Computed values

We ran HISS on a gold dopant on a rhodium site (AuRh) in Co₃Rh in Pm3̄m (1 of 8 replaced) and found that its density of states within about 0.4 eV of the Fermi level is 0.371 states/eV per atom, its spin polarisation near the Fermi level is -48.20 % and its largest spin moment on one atom is 2.155 μB.
We ran DFT (LDA) on the (010) surface of TaAu5 in Amm2 (7.0 Å film) (remark: doubtful: it includes the strain energy of another functional's geometry) and found that its surface energy is 2.05 J/m².
We ran hybrid DFT (HSE06) on Cu₄Zn in C2/m and found that its calculated band gap is 0.00 eV.
We ran DFT (PBEsol) on orthorhombic CuO₂Sr and found that its lattice constant a is 3.578 Å, its lattice constant b is 16.00 Å and its lattice constant c is 3.917 Å. When it is measured, a = 3.574, b = 16.332, c = 3.911 Å (orthorhombic, zigzag Cu-O chains, powder X-ray diffraction, on the paper's own axes).
When LaYBi in P4/nmm is calculated with r2SCAN+D3(BJ)+SOC, the volume is 32.1 Å³ per atom.
We ran PET-OMAD-S (machine-learned potential) on a (111)-oriented surface of InTi₃ in Pm3̄m (7.1 Å thin film) and found that its surface energy is 1.67 J/m².
We ran r2SCAN+SOC on a neutral missing boron atom (VB) (8-fold site) in B₄Rh₃Sc in P6₃/m (pure-element reservoirs, 32-atom supercell) (remark: doubtful: it includes the strain energy of another functional's geometry) and found that its formation energy is 2.01 eV.
When a neutral Te-on-S antisite in Zn4SSeTe2 in I-4 (32-atom cell) is calculated with optPBE-vdW, the calculated widest gap near the Fermi level is 1.298 eV and the calculated gap between filled and empty levels is 1.298 eV.
We ran DFT (r2SCAN) on a selenium dopant on a fluorine site (SeF) in AuF₄Sr in I4/mcm (1 of 16 replaced) and found that its density of states within about 0.4 eV of the Fermi level is 0.362 states/eV per atom.
We ran hybrid DFT (HSE06) on a neutral missing silver atom (VAg) in ordered ZrPdAgIn₀.₅Al₀.₅ in P4̄m2 (pure-element reservoirs, 32-atom supercell) (remark: doubtful: it includes the strain energy of another functional's geometry) and found that its formation energy is 0.26 eV.
When a (010)-oriented surface of AsBiRh₂ in P2₁/c (9.8 Å thin film) is calculated with r2SCAN+SOC, the surface energy is 0.82 J/m².
We ran DFT (PBEsol) on a (101̄0)-oriented surface of Ge₃Ir₂Ti₃ in P6̄2m (12.2 Å thin film) and found that its surface energy is 2.24 J/m².
We ran MACE-MPA-0 (machine-learned potential) on a (010)-oriented surface of CuNiRu in Imm2 (3.6 Å thin film) and found that its surface energy is 1.80 J/m².
We ran DFT (LDA) on the (100) surface of SrNiSi3 in I4mm (6.2 Å film) and found that its work function is 4.02 eV.
We ran DFT (r2SCAN) on Mn substituting for Sc (site 1 of 3) in Sc5IrZn4 in P4/mmm (1 in 20) (remark: doubtful: the cells may be in different spin or electronic states, so their differences needn't come from the stated change) and found that its density of states within about 0.4 eV of the Fermi level is 0.597 states/eV per atom.
When a (001)-oriented surface of dinickel boride (Ni₂B) in Pnma (6.2 Å thin film) is calculated with r2SCAN+rVV10, the density of states within about 0.2 eV of the Fermi level is 0.541 states/eV per atom.